Calculations on C₄₀H₂₄S₂ (space group P1̄, #2) (at 2 GPa) with rVV10 yield an atomic volume of 9.1 Å³/atom. When C40H24S2 (P-1) at ambient pressure is measured, the volume is 10.57 Å³/atom (200 K, diffraction).
With DFT (PBEsol), we obtain for Pt₂Ta₃ZrGe₄ (space group P1, #1) (P1 order with 50% unlike pairs) a mean density of states in a window of roughly ±0.4 eV centred on E_F of 0.428 states/eV per atom and a total energy with respect to the Cm-ordered phase of -2.565 meV per atom.
Calculations on Sc2HfZr3Zn6 (space group I4mm) (+1% biaxial strain in the (001) plane) with hybrid DFT (HSE06) yield a calculated energy gap of 0.00 eV.
Calculations on AlGa₂B₂As₅ (space group Cm, #8) (Cm order with 50% unlike pairs) with DFT (r2SCAN) yield a formation energy from the elements of -0.20 eV/atom.
Calculations on IrSc₂Mg (space group P4/mmm, #123) with DFT-LDA yield an atomic volume of 19.2 Å³/atom.
Calculations on In₂Sr (space group P6/mmm, #191) with DFT (PBEsol) (remark: doubtful) yield a mean density of states in a window of roughly ±0.2 eV centred on E_F of 0.486 states/eV per atom.
Calculations on CaTiIrAl (space group F-43m) with DFT (PBEsol) (remark: without LO-TO splitting) yield a highest optical phonon frequency at Γ of 326 cm-1.
Calculations on GaCuOSe (space group P3m1, #156) (at 2.5 GPa) with MACE-MPA-0 (machine-learned potential) yield an atomic volume of 16.7 Å³/atom.